Simulation summary

[r²SCAN+rVV10] ZnGe2F6 (Pmn21): volume = 14.2 Å³/atom
[DFT-r2SCAN] Al3Sr (P6_3/mmc, hexagonal): magnetic moment = 0.00 μB/atom
[DFT-PBEsol] S24SnV16 (P-1, triclinic): computed band gap = 0.00 eV
[DFT-r2SCAN] BaCuGaNa2Si3 (Pmn2_1, orthorhombic): bulk modulus = 36 GPa
[DFT-r2SCAN] NiW4S8 (P-3m1): shear modulus = 37 GPa, Young's modulus = 90 GPa
[DFT-r2SCAN] O9Rb2Si4 (P6_3/m, hexagonal): static dielectric constant = 6.6
[r²SCAN+rVV10] Pb6Ra3Se7Te2 (P-31m, trigonal), (5-1-42) surface: surface energy = 0.44 J/m2
[DFT-r2SCAN] CsSc2Zr2N5 (P21/m): magnetic moment = 0.00 μB/atom
[DFT-r2SCAN] Nd2O12Pa3Sm (Imma, orthorhombic): formation energy = -3.95 eV/atom
[DFT-r2SCAN] HfO12W6 (R-3, rhombohedral): volume = 12.4 Å³/atom
[DFT-r2SCAN] Au2InSc2Sn (P-4m2, tetragonal): volume = 22.7 Å³/atom
[DFT-HSE06] MgSc2Se4 (P6122): computed least direct gap = 1.82 eV [measured: MgSc2Se4 (Fd-3m): optical gap = 2.3 eV (a weak edge, below a stronger one near 2.8 eV, at 295 K, from a Tauc plot of absorption, on a powder)]
[DFT-r2SCAN] ScTiNi2Pt4 (I4/mmm): density = 14.39 g/cm³, energy above competing phases = 8 meV/atom, cohesive energy = 5.98 eV/atom, states at Fermi level = 0.47 per eV per atom
[DFT-r2SCAN] BiCaMoNaO6 (P2_1, monoclinic): formation energy = -2.19 eV/atom
[DFT-HSE06] CdHg2Se4Zn (I-4, tetragonal): computed least direct gap = 0.83 eV, computed band gap with spin-orbit coupling = 0.70 eV
[DFT-r2SCAN] Li17Si12 (I-43m, cubic): volume = 15.0 Å³/atom
[r²SCAN+rVV10] BaAc7Sb5Te2Se (R3m): shear modulus = 29 GPa, Young's modulus = 74 GPa
[DFT-r2SCAN] Si3W2 (I4/mmm, tetragonal): volume = 13.7 Å³/atom
[DFT-r2SCAN] K2CeHgF8 (P4/n), (212) surface: surface energy = 0.36 J/m2
[DFT-r2SCAN] Au2Ir2Ti3 (I4/mmm, tetragonal): density = 13.78 g/cm³, energy above competing phases = 48 meV/atom, cohesive energy = 5.73 eV/atom, states at Fermi level = 0.58 per eV per atom
[DFT-r2SCAN] ErK5Mo4O16 (C2/c, monoclinic): formation energy = -2.45 eV/atom
[r²SCAN+rVV10] CLaO7Re (Pca2_1, orthorhombic): formation energy = -2.31 eV/atom
[r²SCAN+U+rVV10] Mn3H4As2O8 (P-3): shear modulus = 20 GPa, Young's modulus = 51 GPa
[DFT-HSE06] B7F2N5O2 (P2_1, monoclinic): computed least direct gap = 6.18 eV